Calculated properties

compound	symmetry	system	method	remark	highest zone-center phonon [cm⁻¹]	lab value
MgZrPdAg	F-43m	-	HSE06 hybrid DFT	without LO-TO splitting	246	-
Ag₂TeI₄	I4/m	-1.6% (100) biaxial strain	GGA-PBEsol	without LO-TO splitting	147	-
Cu2IrZn	P4/mmm	-	PET-OMAD-S (machine-learned potential)	without LO-TO splitting	239	-
Pt2AgAu	P2/m	-1% biaxial strain in the (001) plane	r2SCAN meta-GGA	without LO-TO splitting	205	-
ScCdGaAl	Pmmm	on the lattice of ScZnGaAl	GGA-PBEsol	without LO-TO splitting	336	-
Co2AlSi2	P-3m1	+1.5% biaxial strain in the (10-10) plane, other dimensions held	PET-OMat-S (machine-learned potential)	without LO-TO splitting	388	-
AlGaInSb₃	Pmm2	-	PET-OMat-S (machine-learned potential)	without LO-TO splitting	304	-
GaZn₃Pd₃Ba₃Si₂	Cm	-	GGA-PBEsol	without LO-TO splitting	314	-
Al₂CuLiS₄	I-4	-	r2SCAN meta-GGA	without LO-TO splitting	439	-
HgPb₆Te₇	I4/mmm	-	GGA-PBEsol	without LO-TO splitting	125	-
SnMgPb₂Se₄	P2/m	+1.5% [010] uniaxial strain	CHGNet 0.3.0 (machine-learned potential)	without LO-TO splitting	114	-
La₄P₃Sb	Cmmm	lattice parameters set to Y₄P₃Sb values	GGA-PBEsol	without LO-TO splitting	308	-
LiAgSrGe₂	I-4m2	-	HSE06 hybrid DFT	without LO-TO splitting	338	-
MnRh2Al3	P4/mmm	+1.5% biaxial strain in the (001) plane, other dimensions held	SevenNet-0 (machine-learned potential)	without LO-TO splitting	356	-
Ba2Mg2As2O	I4/mmm	-	HSE06 hybrid DFT	without LO-TO splitting	400	-
Cu₃Pd	I4/mmm	-	EAM (force field)	without LO-TO splitting	252	-
PbCdTl₂Br₆	R3	-	r2SCAN meta-GGA	without LO-TO splitting	162	-
PdNiGe	P4/nmm	+1% uniaxial strain along [110]	PET-OMat-S (machine-learned potential)	without LO-TO splitting	285	-
rutile MoO₂	P4₂/mnm	-	r2SCAN meta-GGA	doubtful: the cells may be in different spin or electronic states, so their differences needn't come from the stated change; without LO-TO splitting	605	MoO2 (monoclinic, P21/c): highest zone-centre phonon = 740 cm⁻¹ (film, Raman spectroscopy)
Al₂CuV	P4/mmm	-	HISS	without LO-TO splitting	392	-
Nb₂BaO₆	C2/m	-	r2SCAN meta-GGA	without LO-TO splitting	850	-
InY₃N	Pm-3m	+2.25% (001) biaxial strain	GGA-PBEsol	without LO-TO splitting	437	-
rhombohedral BiBa₂SbO₆	-	under 2 GPa pressure	GGA-PBEsol	without LO-TO splitting	671	-
Bi₃K₃Te₂SSe₃	Cm	-	HISS	without LO-TO splitting	238	-